Task: estimate the SevenNet-0 (machine-learned potential) result for a zircon-type BNbO₄(110) slab (t_film = 6.7 Å).
Answer: surface energy 1.23 J/m2

Q: What does r2SCAN give for F-site Se (Se_F) (next to 2 Cs and 4 Rb) in RbCs₂F₃ (Fmmm, #69) (in-plane biaxial strain of -1.2%, (110) orientation (pseudocubic {100}), 1-in-15 substitution)?
A: The substitution energy is 4.98 eV.

Q: What does SevenNet-0 (machine-learned potential) give for YSiGeTaO8 (I-4)?
A: The shear modulus (Hill average) is 57.82 GPa, the Young's modulus (Hill average) is 156.9 GPa, the elastic constant C11 is 302.5 GPa, the elastic constant C12 is 192.9 GPa, the elastic constant C13 is 112.5 GPa and the elastic constant C33 is 240.2 GPa.

Task: estimate the PBEsol result for a neutral Cu vacancy (V_Cu) (site 2 of 2) in AlGaCu₂Se₄ (I4̄, #82) (cell size N_atoms = 40).
Answer: mean outward shift of the defect site's first shell of neighbours -0.122 Å and largest shift of a host atom 0.127 Å

Q: What does HSE06@PBE give for a sheet of Au2WS4 (P-42m) (3 layers)?
A: The calculated smallest direct gap is 1.782 eV.

Q: What does HSE06@PBE give for GaCl₂ (Pnna, #52)?
A: The calculated band gap is 4.58 eV.

Task: estimate the MACE-MPA-0 (machine-learned potential) result for an ordered TiSi₀.₅Ge₀.₅(010) slab (Cmmm, #65) (t_film = 8.6 Å).
Answer: surface energy 1.04 J/m2

Q: What does HSEsol give for a two-dimensional crystal of Zr₂Hf₂S₄TeSe₃?
A: The ionization energy is 5.78 eV.

Q: What does PBE give for the (11-20) surface of InGaP2 (P3m1) (6.1 Å film)?
A: The ionization energy is 5.52 eV.

Task: estimate the GFN1-xTB (tight binding) result for ordered MoS₁.₇₅Se₀.₂₅ (P3m1, #156) (remark: doubtful: it relaxed to a cell whose proportions differ from the given one's by over 8%).
Answer: shear modulus (Hill average) 23.69 GPa, Young's modulus (Hill average) 61.68 GPa, elastic constant C11 145.7 GPa and elastic constant C12 41.78 GPa

Task: estimate the SCAN result for the (010) surface of SrSiN2 (P21/c) (10.9 Å film).
Answer: ionization energy 3.75 eV

Task: estimate the PBE result for a neutral Ga vacancy (V_Ga) in GaInPAs (R3m, #160) (cell size N_atoms = 28).
Answer: mean outward shift of the defect site's first shell of neighbours -0.209 Å and largest shift of a host atom 0.285 Å

Task: estimate the PBE+D3(BJ) result for a neutral Mo vacancy (V_Mo) (site 2 of 2) in Mo₂WTaSe₈ (Pmm2, #25) (cell size N_atoms = 24).
Answer: mean outward shift of the defect site's first shell of neighbours -0.042 Å and largest shift of a host atom 0.054 Å

Q: What does r2SCAN give for a Mo(110) slab (t_film = 11.1 Å)?
A: The work function is 4.50 eV.
When the (110) surface of Mo (Im-3m) is measured, the work function is 4.95 eV ((110) face).

Task: estimate the LDA result for PrTiO3 (R-3c).
Answer: net magnetic moment 0.49 μB/atom
Experimentally, PrTiO3 (phase not stated) has a saturation moment per atom of 0.1 μB (4.2 K, net moment of non-collinear magnetic structure, magnetization).

Task: estimate the r2SCAN result for BiSrBa (Imm2, #44).
Answer: calculated band gap 0.00 eV

Q: What does MACE-MPA-0 (machine-learned potential) give for a sheet of ScBiSSeTe?
A: The formation energy is -0.94 eV/atom.

Q: What does r2SCAN+D3(BJ) give for the (110) surface of rock-salt NaCl (Fm-3m) (5.9 Å film)?
A: The electron affinity is 1.49 eV.
In the lab, NaCl (Fm-3m) shows an electron affinity of 0.5 eV (single crystal, from Ag vacuum threshold minus Ag contact barrier, internal photoemission threshold).

Task: estimate the PBE+D3(BJ) result for a two-dimensional crystal of Hg₂SiO₄ (Fddd, #70) (thickness 1 layer).
Answer: electron affinity 3.86 eV

Q: What does PBE give for the (100) surface of SnSi2 (I-4m2) (6.2 Å film, hydrogen-capped)?
A: The distance between the film's outermost nuclei other than H is 4.206 Å and the shortest distance between two atoms other than H is 2.358 Å.

Q: What does PBE give for a neutral Mo vacancy (V_Mo) in MoWTaN₃ (P3m1, #156) (cell size N_atoms = 24)?
A: The density of states within about 0.4 eV of the Fermi level is 0.278 states/eV per atom.

Q: What does PBE give for a C49 HfSi₂(001) slab (Cmcm, #63) (t_film = 9.1 Å)?
A: The work function is 4.37 eV.
Measurements on HfSi2 (Cmcm) find a work function of 4.51 eV (298 K).

Q: What does PBE give for NaCl-type GaN?
A: The volume is 9.8 Å³/atom.
Experiment gives GaN (P63mc) a volume of 11.52 Å³/atom (diffraction).

Task: estimate the PBEsol result for a neutral Cd-on-Al antisite in ZnCdGaAl3O8 (R3m) (28-atom cell).
Answer: mean outward shift of the defect site's first shell of neighbours 0.212 Å and largest shift of a host atom 0.269 Å

Q: What does LDA give for Pt2Sn3 (P63/mmc)?
A: The density of states within about 0.2 eV of the Fermi level is 0.341 states/eV per atom.

Q: What does PBE0@PBE give for BiSbSTe₂ (Pm, #6)?
A: The calculated smallest direct gap is 1.181 eV.

Task: estimate the PBEsol result for the (100) surface of Ga2PSb (Pmn21) (4.1 Å film).
Answer: calculated band gap 1.61 eV

Task: estimate the PET-OMat-S (machine-learned potential) result for NiCo₄Fe₃ (Amm2, #38).
Answer: formation energy 0.03 eV/atom

Q: What does LDA give for SrCoO2 (P3121)?
A: The volume is 13.7 Å³/atom.

Q: What does MACE-MPA-0 (machine-learned potential) give for a RhZr₂(101) slab (I4/mcm, #140) (t_film = 10.5 Å)?
A: The surface energy is 1.65 J/m2.

Task: estimate the PBEsol result for B-site P (P_B) (6-fold site) in oP10-FeB₄ (doped with 12.5% phosphorus).
Answer: density of states within about 0.4 eV of the Fermi level 0.383 states/eV per atom, spin polarisation near the Fermi level 1.55 %, net spin moment of the cell 0.439 μB and largest spin moment on one atom 0.561 μB

Q: What does rev-vdW-DF2 give for a two-dimensional crystal of Sn₂AsBr (Pmn2₁, #31) (thickness 1 layer)?
A: The mean distance to the nearest neighbour is 2.771 Å, the height between the outermost atoms is 9.254 Å, the lattice constant a is 4.171 Å and the lattice constant b is 4.903 Å.